Computed values

* SnGeSeTe (R3m), +2% uniaxial strain along [0001]: HSE06@PBE calculated direct band gap 0.710 eV
* LuScSi2O7 (C2): PBE0 calculated direct band gap 7.399 eV
* 8H-SiC, +0.75% axial strain in the [11-20] direction: hybrid DFT (HSE06) calculated direct band gap 3.848 eV [experiment: unstrained SiC (3C, F-43m): smallest direct gap = 5.8 eV (X5v-X1c critical point transition, assigned with band calculation, reflectivity)]
* MgZnO2 (P-4m2), +2.4% equibiaxial strain in (100): GW (G0W0@PBE) calculated direct band gap 3.316 eV [experiment: MgZnO2 (alloy, P63mc): band gap = 4.5 eV (film)]
* LaYAl2O6 (R32): PBE0+D3(BJ)-ATM calculated direct band gap 6.949 eV
* ZrO2 (P42/nmc): HSEsol calculated direct band gap 5.760 eV [experiment: ZrO2 (tetragonal, P42/nmc): smallest direct gap = 5.87 eV (film, nanostructure, 5 nm layers in Al2O3 nanolaminate, Al2O3 absorption subtracted, optical transmission and reflection)]
* YTaO4 (P-4m2), P = 1.5 GPa: HSE06@PBE calculated direct band gap 4.783 eV [experiment: YTaO4 (C2/c) at ambient pressure: optical gap = 5.0 eV (single crystal, absorption edge from Tauc plots of polarized transmittance)]
* HfO2 (P42/nmc), +2.25% biaxial strain in the (001) plane: GW (G0W0@PBE) calculated direct band gap 6.071 eV [experiment: unstrained HfO2 (phase not stated): smallest direct gap = 5.9 eV]